Simulation summary

With vdW-DF2, we obtain for Mg<sub>3</sub>S<sub>2</sub>Se [Cm] a volume of 25 Å³/atom.

With DFT-PBE, we obtain for Er<sub>2</sub>CoC<sub>4</sub> [Ibam] a volume of 13 Å³/atom.

With BLYP, we obtain for MgZn2O3 [P3m1] (P3m1 order with 33% unlike pairs) a volume of 13 Å³/atom.

Calculations on MnCuZnAl [P4mm] with PET-OMat-S (machine-learned potential) yield a volume of 13 Å³/atom.

Calculations on TiMo<sub>2</sub>NiGe<sub>8</sub> [Pm] ((010) biaxial strain, ε = -1%) with SevenNet-l3i5 (machine-learned potential) yield a volume of 16 Å³/atom.

With DFT-r2SCAN, we obtain for LiSbSe<sub>2</sub> [I4<sub>1</sub>/amd] ((100) biaxial strain, ε = -0.75%) a volume of 23 Å³/atom.

Calculations on Ti<sub>4</sub>CrN<sub>5</sub> [I4/m] with SevenNet-l3i5 (machine-learned potential) yield a volume of 9 Å³/atom.

Calculations on IrPt2Ni5Si8 [Pm] with PET-MAD-S 1.6 (machine-learned potential) yield a volume of 13 Å³/atom.

Calculations on tetragonal CsCuVN2 [P-4m2, No. 115] with DFT-PBEsol yield a volume of 17 Å³/atom.

With MACE-MPA-0 (machine-learned potential), we obtain for Be<sub>2</sub>YNbSi<sub>2</sub> [P-3m1] ((0001) biaxial strain, ε = +1%) a volume of 15 Å³/atom.

Calculations on quaternary Heusler VMnCoAl [F-43m] with SevenNet-0 (machine-learned potential) yield a volume of 12 Å³/atom.

Experimentally, VO2 (P21/c) has a volume of 9.84 Å³/atom (diffraction). Calculations on VO<sub>2</sub> [I4<sub>1</sub>/amd] with DFT-PBE yield a volume of 11 Å³/atom.